First-principles data

According to PET-OMat-S (machine-learned potential), Co2CuAl2 [R-3m] (-3.6% biaxial strain in the (0001) plane, other dimensions held) has an energy relative to the unstrained cell of 34.05 meV/atom and a mean in-plane stress, positive in tension of -13.02 GPa.

At the PBEsol level, Zn₂SnGeO₆ [R3, #146] ((101̄0) plane strained biaxially by +1.5%, remaining dimensions unchanged) shows a mean electron effective mass of 0.19 electron masses.

According to LDA, NiMo [P4/mmm, #123] has a density of states within about 0.2 eV of the Fermi level of 1.086 states/eV per atom and a mean Fermi velocity of 3.958 10⁵ m/s.

According to PBEsol, IrNi₃Ge₂Si₂ [Pm, #6] (biaxially strained by +3% in the (001) plane) has a lattice constant a of 5.461 Å, a lattice constant b of 3.494 Å, a lattice constant c of 5.641 Å, a density of 8.790 g/cm³, a mean distance to the nearest neighbour of 2.344 Å and a shortest distance from Ge to its first shell of neighbours of 2.386 Å.

According to PBE, YFeGe₃ [Cmmm, #65] has a computed gap between filled and empty bands at the mesh's k-points, which can be wider than the band gap (0 if under 0.1 eV) of 0.00 eV.

According to HSE06, SnSiS₄ [I4̄, #82] has a computed band gap of 3.21 eV.

In the lab, Si0.5Ge0.5 (alloy, amorphous) shows an optical gap of 1.45 eV (film, hydrogenated a-Si,Ge:H, about 50 at.% Ge, glow discharge, Tauc plot). At the PBE level, 2H-SiGe shows a computed band gap of 0.37 eV.

At the LDA level, CdGe2SnO5 [P3m1] (on the lattice of ZnGe2SnO5) shows a density of states within about 0.2 eV of the Fermi level of 0.102 states/eV per atom.

At the PBE level, MgCdCu2O4 [P3m1] shows a volume of 13.1 Å³ per atom.

At the PBEsol level, SnTeO4 [Pnma] shows a hole mass (harmonic mean over directions) of 1.765 m_e.

At the HSE03 level, Pb2TiSnO6 [P4/mmm] shows a computed smallest direct gap of 2.824 eV.

According to PBEsol, SnSi₄C₃Ge₂ [P3m1, #156] has a volume of 15.3 Å³ per atom.

According to MACE-MPA-0 (machine-learned potential), Hf₂Ti₂CN₃ [Pmm2, #25] has a volume of 10.8 Å³ per atom.

At the rSCAN level, zinc-blende ZnSe [F-43m] (-2.25% biaxial strain in the (110) plane, other dimensions held) shows an energy relative to the unstrained cell of 11.72 meV/atom and a mean in-plane stress, positive in tension of -3.816 GPa.

At the PBE level, InGaPSb [Pmm2, #25] shows a lowest optical phonon at the zone centre (negative if imaginary) of 56.67 cm⁻¹.

At the r²SCAN level, Co5Ge2Si3 [C2/m] shows a net magnetic moment of 0.30 μB per atom.

Experiment gives KBr (Fm-3m) at ambient pressure a volume of 35.69 Å³/atom (diffraction). At the r²SCAN level, B1 potassium bromide (under an applied pressure of 4 GPa) shows a volume of 30.6 Å³ per atom.

According to r²SCAN, Cr₂WAlN₄ [P3m1, #156] (remark: doubtful: it includes the strain energy of another functional's geometry) has a formation energy of -0.59 eV per atom.

According to PBE, CoCu [P6̄m2, #187] (remark: doubtful: it includes the strain energy of another functional's geometry) has a formation energy of 0.18 eV per atom.

According to PBEsol, HfWN₂ [P6̄, #174] (biaxially strained by +2.25% in the (0001) plane) has a volume of 11.7 Å³ per atom.

At the PBE level, Ba₂Sn₂Se₃Te₃ [P6̄m2, #187] (under an applied pressure of 2 GPa) shows a volume of 31.7 Å³ per atom.

According to MACE-MPA-0 (machine-learned potential), MgHgZn₂O₄ [Cm, #8] (remark: without LO-TO splitting) has a highest zone-center phonon frequency of 497 cm⁻¹.

At the PBE level, CoCu₂Sn [P4/mmm, #123] shows a density of 9.186 g/cm³, a mean distance to the nearest neighbour of 2.635 Å, a lattice constant a of 3.727 Å, a lattice constant c of 3.966 Å and a mean distance from the Sn site to its 14 nearest neighbours of 2.840 Å.

Measurements on unstrained Sr4As2O (I4/mmm) find a = 4.831 Å. At the PBEsol level, Sr₄As₂O [I4/mmm, #139] (uniaxially strained by +3% along [110]) shows a lattice constant a of 4.870 Å, a lattice constant c of 16.12 Å, a density of 4.490 g/cm³, a mean distance to the nearest neighbour of 2.722 Å, a shortest distance from Sr to its first shell of neighbours of 2.435 Å and a longest distance from Sr to its first shell of neighbours of 3.088 Å.